At the GW (G0W0 from LDA) level, SrAuO2 (C2/m) shows a calculated energy band gap of 3.05 eV. According to HSE06 hybrid DFT, Hg3Ag (Pmm2) (on the lattice of Au3Ag) has a calculated energy band gap of 0.00 eV. According to r2SCAN+D3(BJ)-ATM, C5H4N2O2 (P21/m) (-3% uniaxial strain along [010]) has a calculated energy band gap of 3.10 eV. According to DFT-LDA, Hf4CO (Cmmm) has a calculated energy band gap of 0.00 eV. According to HSE06 hybrid DFT, Na3TaSe4 (I-42m) (on the lattice of Na3TaS4) has a calculated energy band gap of 3.18 eV. According to HSE06 hybrid DFT, Hf3SnO8 (Cmmm) has a calculated energy band gap of 3.73 eV. According to GW (G0W0 from HSE06), MgHg3Se2Te2 (Cmm2) has a calculated energy band gap of 0.76 eV. According to HSE06 hybrid DFT, NbSiSe (P4/nmm) has a calculated energy band gap of 0.00 eV. At the GW (G0W0 from HSE06) level, Ba3SrTaNbO9 (P3m1) (+3% biaxial strain in the (0001) plane, other dimensions held) shows a calculated energy band gap of 5.18 eV. According to HSE06 hybrid DFT, LaYTa2O8 (P2) has a calculated energy band gap of 5.60 eV. According to HSE06 hybrid DFT, Sn3Sb2Se6 (P-31m) (+0.75% shear strain between [11-20] and [0001]) has a calculated energy band gap of 0.00 eV. According to r2SCAN-L, PdNiCuSn (Pmmm) (+1.2% shear strain between [001] and [010]) has a calculated energy band gap of 0.00 eV. At the DD-r2SCANH level, C10H10Cl2CdN6O2 (P-1) shows a calculated energy band gap of 5.48 eV. According to HSE06 hybrid DFT, Ba2LaTaO6 (C2/m) (+1% uniaxial strain along [100]) has a calculated energy band gap of 5.09 eV. According to DFT-LDA, InYAl2N4 (P3m1) (+3% biaxial strain in the (0001) plane) has a calculated energy band gap of 1.34 eV. At the HSE06 hybrid DFT level, Pb3SnSeTe2S (Pmm2) shows a calculated energy band gap of 0.48 eV. At the RS-DDH level, Si3TeO8 (C2) (on the lattice of TeSe3O8) shows a calculated energy band gap of 5.60 eV. At the mBEEF level, Sc4As2SbSe (P2/m) shows a calculated energy band gap of 0.00 eV. At the PBEsol+SOC level, Re4FeAl5 (P4/mmm) shows a calculated energy band gap of 0.00 eV. According to DFT (PBEsol), LaAlTeSe (Pm) (-0.75% uniaxial strain along [010]) has a calculated energy band gap of 0.22 eV. According to HSE06 hybrid DFT, W2MoCo3 (Pmm2) (at 3 GPa) has a calculated energy band gap of 0.00 eV. According to DFT (PBEsol), Ni2VSi (Pmc21) has a calculated energy band gap of 0.00 eV. At the HSE06 hybrid DFT level, Ti5NbNi6 (Immm) shows a calculated energy band gap of 0.00 eV. According to DD-r2SCANH, AlSeCl (Pmmn) has a calculated energy band gap of 2.79 eV. At the HSE06 hybrid DFT level, Ti3Ru3IrPt2Sn3 (Imm2) shows a calculated energy band gap of 0.00 eV. At the r2SCAN+D3(BJ)-ATM level, TiIr2 (Cmmm) shows a calculated energy band gap of 0.00 eV. At the r2SCANh level, bismuth(III) phosphate (I41/a) shows a calculated energy band gap of 5.02 eV. When BiPO4 (P21/c) is measured, the band gap is 3.92 eV (powder, diffuse reflectance). At the GFN1-xTB (tight binding) level, GeSi13 (Cm) shows a calculated energy band gap of 0.53 eV. According to HSE06 hybrid DFT, Mo2As3 (C2/m) (+2% uniaxial strain along [001], other dimensions held) has a calculated energy band gap of 0.00 eV. At the GFN1-xTB (tight binding) level, Si7C (Pm) (at 2.5 GPa) shows a calculated energy band gap of 0.00 eV. According to DFT (PBEsol), Si5CSn4 (R3m) (at 6 GPa) has a calculated energy band gap of 0.00 eV. At the HSE06 hybrid DFT level, Fe3Co3Pt4 (P3m1) shows a calculated energy band gap of 0.00 eV.